First-principles data

[DFT-r2SCAN] S4Sc2Sr (Cmcm, #63): volume = 21.8 Å^3/atom; vs measured: S4Sc2Sr (Pnma): volume 21.44 Å³/atom (diffraction)
[PET-MAD-S 1.6 (machine-learned potential)] BiPd4Pt (C2/m, #12): volume = 16.5 Å^3/atom
[DFT-r2SCAN] LaN2 (Fm-3m, #225): volume = 16.6 Å^3/atom
[DFT-PBEsol] Ga3Ge3La2Pt2 (C2, #5): volume = 19.8 Å^3/atom
[MACE-MPA-0 (machine-learned potential)] corundum-type In2O3 (R-3c): volume = 13.2 Å^3/atom; vs measured: volume 12.61 Å³/atom (diffraction)
[DFT-HSE06] CoGe3Ni3Zr2 (Amm2, #38): volume = 14.1 Å^3/atom
[r2SCAN+rVV10] InO7ScSi2 (C2, #5): volume = 11.7 Å^3/atom
[DFT-r2SCAN] NTaTi (P4/nmm, #129): volume = 12.7 Å^3/atom